Simulation summary

CaCd2Zn2Te5 (R3m), +0.75% uniaxial strain along [0001]
functional: DFT-PBEsol
strain energy: 0.337 meV/atom
axial stress under uniaxial loading (tensile positive): 0.438 GPa

NiCoO₂ (R3̄m, No. 166), +3.6% (0001) biaxial strain
functional: DFT-PBEsol
mean atomic volume: 9.8 Å³ per atom

half-Heusler HfIrAs
functional: WC
mean atomic volume: 18.7 Å³ per atom

Sc₂AgIn (P4/mmm, No. 123), at 1 GPa
functional: DFT-r2SCAN
electronic density of states near the Fermi level (within about 0.2 eV): 0.752 states/eV per atom
average electron speed at the Fermi level: 3.403 10⁵ m/s

SrCu₂Te₂ (I4/mmm, No. 139), uniaxial [100] strain of -2.4%
functional: DFT-r2SCAN
lowest zone-center optical phonon frequency (negative if imaginary): 30.56 1/cm

CsMgBr₃ (P6₃/mmc, No. 194), at the lattice parameters of CsMgI₃
functional: DFT-HSE06
average nearest-neighbor distance ⟨dNN⟩: 3.025 Å
mean distance between the bromine site and the 2 closest atoms: 2.733 Å

Sb₂Te₅ (Fdd2, No. 43)
functional: DFT-PBEsol
mass density: 5.433 g/cm^3
average nearest-neighbor distance ⟨dNN⟩: 2.778 Å
lattice constant a: 11.73 Å
lattice parameter b: 26.43 Å
mean distance between the antimony site and the 3 closest atoms: 2.860 Å

NiAgAl₄ (P4/mmm, No. 123)
functional: DFT (LDA)
C33: 147.7 GPa
C44: 53.54 GPa
VRH Poisson's ratio: 0.314
vL (polycrystal): 6.018 km s⁻¹
speed of sound (shear waves, polycrystal): 3.132 km s⁻¹
Debye temperature from elastic constants: 413.7 K

BeHgS₂ (P4̄m2, No. 115)
functional: DD-RSH-CAM
calculated bandgap energy: 2.29 eV

Tl₂LiYI₆ (Fm3̄m, No. 225)
functional: DFT-HSE06
remark: without LO-TO splitting
highest-frequency Γ mode without LO–TO splitting: 199 1/cm

CdSnSeO₆ (P312, No. 149)
functional: LDA+U
Debye temperature from elastic constants: 426.2 K

CaPdAgZn (R3m, No. 160)
functional: PET-MAD-S 1.6 (machine-learned potential)
formation energy from the elements: -0.44 eV atom⁻¹

PtAuCuZn (Pmmm, No. 47)
functional: SevenNet-l3i5 (machine-learned potential)
bulk modulus B: 154 GPa

SiC (P6̄m2, No. 187), uniaxial [112̄0] strain of -1%
functional: rev-vdW-DF2
lowest zone-center optical phonon frequency (negative if imaginary): 62.77 1/cm
directionally averaged lattice thermal conductivity κL at 300 K: 59.56 W/m-K
phonon thermal conductivity perpendicular to the c-axis at 300 K: 87.38 W/m-K
κL along the c axis at 300 K: 3.917 W/m-K
average κL at 300 K (isotopically pure): 60.59 W/m-K
measured: unstrained SiC (4H, P63mc): thermal conductivity 4.9 W/(cm K) (300 K), thermal conductivity 345 W/(m K) (single crystal, along c, 300 K, semi-insulating); unstrained SiC (α, P63mc): thermal conductivity 490 W/(m K) (in the basal plane)

Hf2GaN (P63/mmc)
functional: DFT-r2SCAN
mean atomic volume: 15.4 Å³ per atom

MgVO₃ (Cmcm, No. 63)
functional: PBEsol+U
remark: doubtful
effective mass of electrons: 2.23 mₑ

Sn₃SeS₅ (R3, No. 146)
functional: HSE06+D3(BJ)
calculated bandgap energy: 1.97 eV

Y₄As₃Sb (Cmmm, No. 65)
functional: DFT-PBEsol
remark: without LO-TO splitting
highest-frequency Γ mode without LO–TO splitting: 206 1/cm

Mn2GeS4 (I-42m)
functional: DFT-r2SCAN
remark: doubtful: it relaxed to a cell whose proportions differ from the given one's by over 8%
calculated minimum vertical band gap: 2.402 eV

MnGa₄ (Im3̄m, No. 229)
functional: DFT-r2SCAN
electronic density of states near the Fermi level (within about 0.4 eV): 0.244 states/eV per atom
largest on-site spin moment: 1.977 μB
measured: ordered moment 0.8 μB (cubic PtHg4 type, for Mn, 1.5 K, neutron powder diffraction)

CAsO₃ (R3̄m, No. 166)
functional: DFT (LDA)
effective mass of electrons: 0.30 mₑ

FeAl2Si (P63/mmc)
functional: SevenNet-l3i5 (machine-learned potential)
mean atomic volume: 13.5 Å³ per atom

NbPd₂ (Fmmm, No. 69)
functional: DFT-r2SCAN
mean atomic volume: 15.9 Å³ per atom

Ge5Si2C (P3m1)
functional: DFT-r2SCAN
mean atomic volume: 19.3 Å³ per atom